Ba2ZrTe4 (I4/mmm) (-2.4% biaxial strain in the (001) plane) was studied in PET-OMat-S (machine-learned potential), where its V/N equals 38.3 Å3/atom.
Within Stillinger-Weber (force field), CdHg3STe3 (Pmm2, No. 25) (+0.75% uniaxial strain along [100]) is found to have a V/N of 31.4 Å3/atom.
Within LDA, Ti2SiGeO8 (Imm2, No. 44) is found to have a V/N of 9.3 Å3/atom.
Within GFN1-xTB (tight binding), Ge3C (P3m1, No. 156) is found to have a V/N of 18.6 Å3/atom.
Within PET-MAD-S 1.6 (machine-learned potential), Pb3Mg3S2Se4 (P4mm, No. 99) is found to have a V/N of 24.7 Å3/atom.
Sr2CuCoO6 (P4/mmm) (+1% uniaxial strain along [100]) was studied in SevenNet-0 (machine-learned potential), where its V/N equals 11.7 Å3/atom.
Within LDA, InGaMgO4 (R3m, No. 160) is found to have a V/N of 11.5 Å3/atom.
SnGeSi4N8 (Pm) (+3% uniaxial strain along [001]) was studied in GGA-PBEsol, where its V/N equals 11.8 Å3/atom.
Within GGA-PBEsol, Li2VNbO6 (R-3, No. 148) is found to have a V/N of 9.8 Å3/atom.
Ag2Ga2SeTe3 (Fmm2, No. 42) was studied in GGA-PBEsol, where its V/N equals 24.0 Å3/atom.
Mg2PbSbBr3 (P4/mmm, No. 123) was studied in MACE-MPA-0 (machine-learned potential), where its V/N equals 31.1 Å3/atom.
Within MEAM (force field), L10 NiFe (P4/mmm, No. 123) (started as Cmmm) is found to have a V/N of 11.5 Å3/atom. In the lab, it shows a volume of 11.49 Å³/atom (diffraction).
rutile NiF2 (P42/mnm, No. 136) was studied in GGA-PBEsol, where its V/N equals 10.9 Å3/atom. Measurements on it find a volume of 11.11 Å³/atom (diffraction).
KLiAu2S2 (Amm2, No. 38) (-0.8% biaxial strain in the (001) plane) was studied in PBE+D3(BJ), where its V/N equals 23.3 Å3/atom.
Within GGA-PBE, ordered Si0.5Ge0.5 (P-6m2, No. 187) (at 1 GPa) is found to have a V/N of 21.8 Å3/atom.
Within PET-OMAD-S (machine-learned potential), BaCaTi2O6 (P4/mmm, No. 123) (P4/mmm order with 67% unlike pairs) is found to have a V/N of 11.9 Å3/atom.
Within PET-OMat-S (machine-learned potential), ordered HgSe0.5Te0.5 (R3m, No. 160) is found to have a V/N of 33.9 Å3/atom.
Within GGA-PBE, AlIn2N3 (P-3m1) is found to have a V/N of 11.5 Å3/atom.
TiCl2 (P-3m1, No. 164) (at 1 GPa) was studied in PBE+D3(BJ), where its V/N equals 18.4 Å3/atom.
Within r²SCAN, antiperovskite Sc3InN (Pm-3m) is found to have a V/N of 17.7 Å3/atom. Experiment gives it a volume of 17.60 Å³/atom (diffraction).
Within PBE+U, K2NaV3O9 (Pm, No. 6) is found to have a V/N of 14.7 Å3/atom.
Within PET-OMat-S (machine-learned potential), WSiC2 (P3m1, No. 156) is found to have a V/N of 11.7 Å3/atom.
Within r2SCAN+rVV10, GeTiO3 (Pm-3m, No. 221) is found to have a V/N of 11.4 Å3/atom.
Within GGA-PBEsol, Na4AuBiS4 (C2/m, No. 12) (-3.6% uniaxial strain along [010]) is found to have a V/N of 23.7 Å3/atom.
cubic perovskite BaBiO3 was studied in r²SCAN, where its V/N equals 16.7 Å3/atom. Experimentally, BaBiO3 (C2/m) has a volume of 16.42 Å³/atom (diffraction).
Within LDA, Ti3W2VN6 (Amm2) (at 2 GPa) is found to have a V/N of 9.1 Å3/atom.
NaInTe2 (I4/mcm, No. 140) was studied in PET-OMat-S+D3(BJ) (machine-learned potential), where its V/N equals 29.8 Å3/atom. In the lab, it shows a volume of 31.53 Å³/atom (diffraction).
Al2Se2ClBr (Pmm2, No. 25) (+1.2% biaxial strain in the (001) plane) was studied in PET-MAD-S 1.6+D3(BJ) (machine-learned potential), where its V/N equals 22.9 Å3/atom.
W3MoSe8 (P-6m2) (+1% biaxial strain in the (0001) plane) was studied in GFN1-xTB (tight binding), where its V/N equals 19.4 Å3/atom.
Within r2SCAN+rVV10, SbNiSe3 (C2/m, No. 12) (at 4.5 GPa) is found to have a V/N of 20.8 Å3/atom.
YPbPS (P4/mmm, No. 123) (+1.2% biaxial strain in the (001) plane) was studied in GGA-PBE, where its V/N equals 25.1 Å3/atom.
Within PET-OMat-S (machine-learned potential), Fe3Co10Pt (P3m1, No. 156) (+1% biaxial strain in the (0001) plane) is found to have a V/N of 11.6 Å3/atom.